First-principles data

PBE predicts that B19 WIr [Pmma] has an atomic volume of 15.1 Å³/atom. In experiments on it, the volume is 14.78 Å³/atom (diffraction).
PET-OMAD-S+D3(BJ) (machine-learned potential) predicts that monoclinic HfSnS2Se2 [Pm] has an atomic volume of 22.2 Å³/atom.